PdPtB (P2/m) (+2.25% biaxial strain in the (001) plane) was studied in HSE, where its volume equals 12.9 A^3/atom.
Li2HfF6 (P312) was studied in GGA-PBEsol, where its volume equals 11.5 A^3/atom. In experiments on Li2HfF6 (P-31m), the volume is 11.06 Å³/atom (293 K, diffraction).
MnGa2SbO8 (Cmmm) (at 10 GPa) was studied in HSE, where its volume equals 9.8 A^3/atom.
Within r²SCAN, Nb7Si (I4/mmm) is found to have a volume of 17.4 A^3/atom.
orthorhombic Au₂In₃Sb₂ (Fmm2) was studied in GGA-PBEsol, where its volume equals 22.8 A^3/atom.
LaGa2 (P6/mmm) (-2% uniaxial strain along [1-100]) was studied in PET-OMat-S (machine-learned potential), where its volume equals 23.9 A^3/atom. Experimentally, unstrained LaGa2 (P6/mmm) has a volume of 23.72 Å³/atom (293 K, diffraction).
Within PET-MAD-S 1.6 (machine-learned potential), orthorhombic Hf₃O₈Zr (Amm2) (+2% biaxial strain parallel to (001)) is found to have a volume of 11.5 A^3/atom.
orthorhombic Na₃PS₄ (Pmn2₁) was studied in GGA-PBEsol, where its volume equals 25.6 A^3/atom. As measured, Na3PS4 (P-421c) has a volume of 21.44 Å³/atom (300 K, diffraction).
NaScAg2Cl6 (R3) (at 6 GPa) was studied in GGA-PBEsol, where its volume equals 20.4 A^3/atom.
GeSnSTe (P4/mmm) (at 2 GPa) was studied in GGA-PBEsol, where its volume equals 24.7 A^3/atom.
tetragonal Ag₃Pt₄Sn (I4/mmm) (+1.2% biaxial strain parallel to (110)) was studied in SG4, where its volume equals 16.2 A^3/atom.
rhombohedral COS (R3m) was studied in vdW-DF3-opt1, where its volume equals 19.5 A^3/atom.
Within r²SCAN, tetragonal AuNi₂Zn (P4/mmm) (at p = 2.5 GPa) is found to have a volume of 12.7 A^3/atom.
Within r²SCAN, monoclinic AsS₃Sc₃ (P2₁/m) is found to have a volume of 20.5 A^3/atom.
Within PET-OMAD-S (machine-learned potential), β′-MoO₃ (at p = 4.5 GPa) is found to have a volume of 12.1 A^3/atom. In experiments on MoO3 (P21/c) at ambient pressure, the volume is 13.34 Å³/atom (diffraction).
Within LDA, B20 CoSi (P213) (+1% uniaxial strain along [111]) is found to have a volume of 10.4 A^3/atom.
orthorhombic Sc₄Se₃Sn (Cmmm) was studied in CHGNet 0.3.0 (machine-learned potential), where its volume equals 22.0 A^3/atom.
Within SevenNet-l3i5 (machine-learned potential), trigonal CdPb₅S₃Te₃ (P3m1) is found to have a volume of 29.9 A^3/atom.
Within MACE-MPA-0 (machine-learned potential), monoclinic CuNiRh₆ (C2/m) is found to have a volume of 13.6 A^3/atom.
Within r2SCAN+D3(BJ), trigonal HfS₈W₂ (P3̄m1) is found to have a volume of 25.3 A^3/atom.
Within GGA-PBEsol, tetragonal Fr₂LiNaSe₂ (P4̄m2) (uniaxial [100] strain of +1.5%) is found to have a volume of 31.8 A^3/atom.
Within GGA-PBEsol, orthorhombic CoFeLa₂Si₄ (Amm2) is found to have a volume of 17.4 A^3/atom.
monoclinic Ge₃Nb₂Zr₂ (C2/m) (+2.25% biaxial strain parallel to (001)) was studied in GGA-PBEsol, where its volume equals 18.6 A^3/atom.
Within optB88-vdW, trigonal PtS₂Se₂Ti (P3̄m1) (-1.5% biaxial strain parallel to (112̄0)) is found to have a volume of 20.7 A^3/atom.